compound	space group	method	result	lab value
AgGa$_5$Se$_8$	P$\bar{4}$2m	DFT-HSE06	calculated least direct gap 1.69 eV; calculated band gap with spin-orbit coupling 1.47 eV	-
Sc$_{11}$Ga$_{20}$NbO$_{48}$	F222	DFT-HSE06	calculated least direct gap 2.29 eV	-
BaLa2O4	Pnma	DFT-HSE06	calculated least direct gap 4.63 eV; calculated band gap with spin-orbit coupling 4.52 eV	-
ZnBe2S3	Cmc21	DFT-HSE06	calculated least direct gap 4.91 eV	-
GeS$_2$	P4$_2$/nmc	DFT-HSE06	calculated least direct gap 2.44 eV; calculated band gap with spin-orbit coupling 2.26 eV	GeS2 (amorphous): optical gap = 3.07 eV (298 K, Tauc gap)
MnAlSiO5	Pnnm	r²SCAN+U	calculated least direct gap 2.47 eV	-
PaVO$_5$	C2/c	DFT-HSE06	calculated least direct gap 4.47 eV	-
MgBeTe$_2$	I$\bar{4}$2d	DFT-HSE06	calculated least direct gap 2.86 eV; calculated band gap with spin-orbit coupling 2.57 eV	-
Ge(CH$_5$PO$_3$N$_2$)$_3$(HPO$_3$)(NH$_2$)$_2$	P1	HSE06+D3	calculated least direct gap 5.09 eV; calculated band gap with spin-orbit coupling 5.08 eV; density 1.98 g/cm³; energy above competing phases 133 meV/atom	-
Ca$_2$SnO$_4$	Pbam	DFT-HSE06	calculated least direct gap 4.57 eV; calculated band gap with spin-orbit coupling 4.50 eV	band gap = 5.05 eV
CsTe$_4$Se$_2$	P1	r²SCAN+rVV10	calculated least direct gap 0.96 eV	-
Ag2MgSiTe4	I-4	DFT-HSE06	calculated least direct gap 1.75 eV; calculated band gap with spin-orbit coupling 1.53 eV	-
Cu$_2$ZnSiSe$_4$	Pmn2$_1$	DFT-HSE06	calculated least direct gap 1.72 eV; calculated band gap with spin-orbit coupling 1.68 eV	smallest direct gap = 2.35 eV (wurtz-stannite, 300 K), band gap = 2.15 eV (wurtz-stannite, indirect, E perpendicular to c, extrapolated to 0 K)
Ca$_2$CdAs$_2$	Cmc2$_1$	HSE06+D3	calculated least direct gap 1.60 eV; calculated band gap with spin-orbit coupling 1.43 eV; density 4.79 g/cm³; energy above competing phases -40 meV/atom	band gap = 1.0 eV (UV/vis absorption)
zinkosite (ZnSO$_4$)	-	DFT-HSE06	calculated least direct gap 6.32 eV	-
La3Ga5ZrO14	P321	DFT-HSE06	calculated least direct gap 5.68 eV	-
Sr2CaMoO6	P21/c	DFT-HSE06	calculated least direct gap 3.83 eV; calculated band gap with spin-orbit coupling 3.78 eV	band gap = 2.7 eV (powder, diffuse reflectance), optical gap = 2.7 eV (at room temperature, from the onset of optical absorption)
Tl$_4$PbTe$_3$	I4/mcm	DFT-HSE06	calculated least direct gap 0.38 eV; calculated band gap with spin-orbit coupling 0.08 eV	band gap = 0.19 eV (tetragonal, single crystal, ellipsometry / UV-vis diffuse reflectance)
K$_3$Al$_2$As$_3$	P2$_1$/m	DFT-HSE06	calculated least direct gap 2.09 eV	-
Rb$_3$PbNb$_4$(PO$_4$)$_8$	Cm	DFT-HSE06	calculated least direct gap 1.18 eV; density 3.43 g/cm³; energy above competing phases 4 meV/atom	-
Sr$_5$Ta$_4$O$_{15}$	P$\bar{3}$m1	DFT-HSE06	calculated least direct gap 4.61 eV; calculated band gap with spin-orbit coupling 4.47 eV; density 7.27 g/cm³; energy above competing phases 15 meV/atom	band gap = 4.75 eV (powder)
K$_2$MoF$_5$	C2/c	DFT-HSE06	calculated least direct gap 4.04 eV; calculated band gap with spin-orbit coupling 3.91 eV	-
double perovskite Ba$_2$MgWO$_6$	Fm$\bar{3}$m	DFT-HSE06	calculated least direct gap 4.47 eV; density 7.23 g/cm³; energy above competing phases -44 meV/atom	-
Mg5SeS4	I4/mmm	DFT-HSE06	calculated least direct gap 3.69 eV; calculated band gap with spin-orbit coupling 3.46 eV	-